First-principles data

| compound | space group | system | measured | functional | remark | result |
|---|---|---|---|---|---|---|
| Ti4RuPt | P4/mmm, #123 | - | - | optPBE-vdW | - | N(E) within ~0.2 eV of E_F 0.666 states/eV per atom |
| Mn2Ge | P-62m, #189 | - | - | PBEsol | - | ΔH_f -0.05 eV per atom |
| S | Pnnm | +3% biaxial strain in the (001) plane | - | GW (G₀W₀@r2SCAN) | - | computed minimum direct energy gap 4.043 eV |
| Ta8Re | I4/mmm, #139 | - | - | PBEsol | - | N(E) within ~0.2 eV of E_F 1.034 states/eV per atom; shear modulus (VRH average) 77.32 GPa; VRH-averaged elastic modulus E 208.1 GPa; c11 328.5 GPa; c12 168.8 GPa; c13 174.1 GPa |
| MgZn7S7Se | P3m1 | on the lattice of CdZn7S7Se | - | B3PW91 | - | computed bandgap 3.18 eV |
| KInI3 | R3, #146 | - | - | r2SCAN | - | ΔH_f -1.16 eV per atom |
| Nb3TiSi2Sn2 | P-6m2, #187 | - | - | PBEsol | - | ΔH_f -0.31 eV per atom |
| beta-stannous selenide | Cmcm, #63 | at 0.5 GPa | SnSe (orthorhombic (GeS-type, Pnma)) at ambient pressure: smallest direct gap = 1.07 eV (single crystal, 20 K, photoreflectance) | LDA | doubtful: the gap is so narrow that the bands may be crossed or inverted | computed minimum direct energy gap 0.222 eV |
| YbScRh2Te2 | P-4m2, #115 | - | - | PET-OMat-S (machine-learned potential) | - | shear modulus (VRH average) 51.69 GPa; VRH-averaged elastic modulus E 133.4 GPa; c11 176.3 GPa; c12 67.19 GPa; c13 74.71 GPa; c33 168.4 GPa |
| Mo3Au | Pm-3n | - | - | PBEsol+SOC | - | N(E) within ~0.2 eV of E_F 0.779 states/eV per atom |
| AgAu4InSn2 | Pmm2, #25 | - | - | PBEsol | - | mean atomic volume 19.6 Å³ per atom |
| ErTi3N4 | P63/mmc | - | - | BEEF-vdW | doubtful: it includes the strain energy of another functional's geometry | ΔH_f -1.54 eV per atom |